Calculated properties

When tetragonal LaBi2O4Br in P4/mmm (-1.6% strain applied along the [100] axis) is calculated with WC, the calculated bandgap is 0.9 eV.

When orthorhombic Te2Se in Pnnm is calculated with GLLB-SC, the calculated bandgap is 0.6 eV.

When triclinic In2Si4O11 in P-1 is calculated with sX-LDA, the calculated bandgap is 3.7 eV.

When tetragonal MgY2Li intermetallic in P4mm is calculated with HSE, the calculated bandgap is 0.0 eV.

When tetragonal CdSnP2 (cadmium tin phosphide) in I-42d (in the unit cell of ZnSnP2) is calculated with r²SCAN, the calculated bandgap is 1.4 eV. When unstrained CdSnP2 (chalcopyrite, I-42d) is measured, the band gap is 1.17 eV (298 K, direct).

We ran HSE on hexagonal TiNi2Ge (titanium nickel germanide) in P6_3/mmc and found that its calculated bandgap is 0.0 eV.

We ran HISS on WB in P21/m and found that its calculated bandgap is 0.0 eV. In experiments on WB (Cmcm), the band gap is 0 eV (a metal, no gap).

When In2AlBP4 in Amm2 is calculated with HISS, the calculated bandgap is 1.3 eV.

We ran HSE12 on TiSn3S7Se in R3m and found that its calculated bandgap is 1.5 eV.

We ran r²SCAN on orthorhombic Ta5Ru intermetallic in Cmmm (+4.5% strain applied along the [100] axis) and found that its calculated bandgap is 0.0 eV.

When tetragonal B2CS in I-42d is calculated with evGW0@r2SCAN, the calculated bandgap is 2.4 eV.

We ran optB88-vdW on trigonal Pd2Tl3 intermetallic in P-3m1 (-1.6% (10-10) biaxial strain) and found that its calculated bandgap is 0.0 eV.

We ran r²SCAN on hexagonal ZrAuAl intermetallic in P6_3/mmc (+1.5% strain applied along the [11-20] axis) and found that its calculated bandgap is 0.0 eV.

We ran HSE on orthorhombic Ba5P4 (barium phosphide) in Cmce (+3% (001) biaxial strain) and found that its calculated bandgap is 1.6 eV.

When trigonal Ga2AlNSb2 in P3m1 is calculated with MS-PBEl, the calculated bandgap is 0.0 eV.

We ran HSE on Mg3NCl2I in Pm and found that its calculated bandgap is 3.3 eV.

When tetragonal Cs2MgI2Cl2 in I4/mmm (ε = -2.25% along [100], all other strain components zero) is calculated with HISS, the calculated bandgap is 5.1 eV.

When tetragonal ScNbSn intermetallic in P4/nmm (in the unit cell of ScNbGe) is calculated with LDA, the calculated bandgap is 0.0 eV.

We ran HSEsol on Na2GeN2 in I4/mmm (+0.75% biaxial strain in the (100) plane) and found that its calculated bandgap is 1.4 eV.

We ran SOGGA on orthorhombic SnSiGe2 in Fmm2 (+1.5% (010) biaxial strain) and found that its calculated bandgap is 0.0 eV.

When InTe in R3m (-3% biaxial strain in the (0001) plane) is calculated with LDA, the calculated bandgap is 0.4 eV. Experiment gives unstrained InTe (I4/mcm) a band gap of 0.22 eV (polycrystal, optical absorption).

We ran HISS+SOC on SrScCuTe3 in P21/m and found that its calculated bandgap is 1.0 eV.

When monoclinic K2Cd2OSe2 in C2/m (-3% (010) biaxial strain) is calculated with HSE, the calculated bandgap is 2.4 eV.

We ran r2SCAN+SOC on L12 Pd3Sn in Pm-3m (+3.6% biaxial strain in the (001) plane) and found that its calculated bandgap is 0.0 eV.